DFT results

* MnGe4Se2Te3 (I4mm), +2% uniaxial strain along [001]: DFT-PBE volume per atom 25.5 Å3/atom
* MnFe3 (Pm-3m), +0.5% isotropic strain within the (001) plane: MEAM (force field) volume per atom 11.9 Å3/atom
* Y3In4AlN8 (C222), uniaxial [100] strain of +1.5%: DFT-PBEsol volume per atom 12.9 Å3/atom
* Si8C7Ge (Pm), +1% isotropic strain within the (001) plane: PET-OMAD-S (machine-learned potential) volume per atom 11.6 Å3/atom
* omega-phase Ti: DFT-PBE volume per atom 17.1 Å3/atom [measured: Ti (P63/mmc): volume 17.66 Å³/atom (diffraction)]
* perovskite KZnF3 (Pm-3m): DFT-PBEsol volume per atom 13.3 Å3/atom [measured: volume 13.29 Å³/atom (diffraction)]
* Sc2O3 (C2/m): DFT-PBEsol volume per atom 11.9 Å3/atom [measured: Sc2O3 (Ia-3): volume 11.96 Å³/atom (diffraction)]
* GaAlO3 (Pm-3m): revTPSS volume per atom 9.6 Å3/atom
* ordered Na0.4Li0.6F (I4/mmm), +1.5% isotropic strain within the (001) plane: DFT-PBE volume per atom 10.8 Å3/atom
* ordered Ga0.5Al0.5Bi (P3m1), uniaxial [0001] strain of -1.6%: DFT-PBEsol volume per atom 31.6 Å3/atom
* InGa2N3 (Cmc21), uniaxial [100] strain of -0.5%: PET-OMAD-S (machine-learned potential) volume per atom 12.6 Å3/atom
* TaNbO5 (P21/m), uniaxial [010] strain of -1.2%: DFT-PBE volume per atom 14.0 Å3/atom
* ordered Cd0.5Zn0.5Se (P3m1), 2 GPa: DFT-r2SCAN volume per atom 24.9 Å3/atom
* Cu2GaAlO4 (P-3m1): DFT-r2SCAN volume per atom 10.4 Å3/atom
* Ge2SiC (Pmm2), +2% uniaxial strain along [010]: DFT-r2SCAN volume per atom 16.1 Å3/atom
* TiMo3N4 (P2/m): DFT-r2SCAN volume per atom 9.9 Å3/atom
* TaNbC2 (R-3m): DFT-PBEsol volume per atom 11.1 Å3/atom
* LiFe6SnGe3 (R3m): SevenNet-l3i5 (machine-learned potential) volume per atom 13.7 Å3/atom
* Mo4SSe7 (P3m1), -1% biaxial strain in the (0001) plane: PET-OMat-S+D3(BJ) (machine-learned potential) volume per atom 19.2 Å3/atom
* stannite Cu2CdSnS4 (I-42m), -1.2% biaxial strain in the (001) plane: DFT-PBEsol volume per atom 20.6 Å3/atom
* cubic ZrO2: DFT-PBEsol volume per atom 10.8 Å3/atom [measured: volume 10.99 Å³/atom (diffraction)]
* rock-salt KCl (Fm-3m): DFT-PBE volume per atom 32.4 Å3/atom [measured: volume 30.94 Å³/atom (diffraction)]
* BeS2 (Cccm), +1.5% isotropic strain within the (001) plane: SCAN volume per atom 21.2 Å3/atom
* GeMoN2F4 (Amm2): PBE+D3(BJ) (remark: doubtful) volume per atom 15.0 Å3/atom